Simulation summary

Compound  Symmetry  System  Method  Remark  Result  experiment
SrSb2Te6Se4  C2221  -  HSEsol  -  computed least direct gap 1.19 eV; computed band gap with spin-orbit coupling 0.79 eV; density 5.55 g/cm³; energy above competing phases 162 meV/atom  -
Bi2SnS4  R-3m  -  Meep, on r²SCAN with the gap of HSE06  -  wire-grid extinction ratio at 365 nm 48.1 dB; wire-grid transmittance at 365 nm 59 %  -
AlGa2ZnLaP4O  P3m1  -  DFT-PBEsol  -  shear modulus 51 GPa; Young's modulus 127 GPa  -
HfVO4  C2/m  -  r²SCAN+U  without scattering by spins  lattice thermal conductivity along a at 300 K by the Boltzmann equation in r2SCAN+U 6.92 W/(m K); lattice thermal conductivity along b at 300 K by the Boltzmann equation in r2SCAN+U 9.80 W/(m K); lattice thermal conductivity along c at 300 K by the Boltzmann equation in r2SCAN+U 6.05 W/(m K); lattice thermal conductivity in its best direction at 300 K by the Boltzmann equation in r2SCAN+U 9.80 W/(m K); mean lattice thermal conductivity with one isotope of each element at 300 K by the Boltzmann equation in r2SCAN+U 7.48 W/(m K)  -
Cd2Se3S(010) slab  Cm  -  r²SCAN+rVV10  -  surface energy 0.49 J/m2  -
Cd4Te3S  P3m1  -  DFT-HSE06  -  computed least direct gap 1.10 eV  -
FeMoN2  P63/mmc  -  DFT-r2SCAN  -  largest atomic moment 3.35 μB; magnetisation 0.00 T; size of the spin polarisation at Fermi level 0.00 %; lead of parallel spins over the best other order -28 meV per magnetic atom  -
Au4Ba8AsP3(221) slab  Pm-3m  -  r²SCAN+rVV10  -  surface energy 0.70 J/m2  -
Al2MgTe4(102) slab  I-4  -  DFT-r2SCAN  -  surface energy 0.45 J/m2  -
Rb2Si4O9(011) slab  P-1  -  DFT-r2SCAN  -  ionization energy 4.53 eV  -
Sn2CsI5  C2/m  -  DFT-HSE06  -  computed least direct gap 1.33 eV; computed band gap with spin-orbit coupling 1.17 eV  -
ScS  P-6m2  spin-orbit: if heavy  isotropic Eliashberg theory in r²SCAN  -  superconducting temperature by isotropic Eliashberg theory 2.2 K  ScS (Fm-3m): superconducting temperature = 4.8 K (by specific heat, on a polycrystal)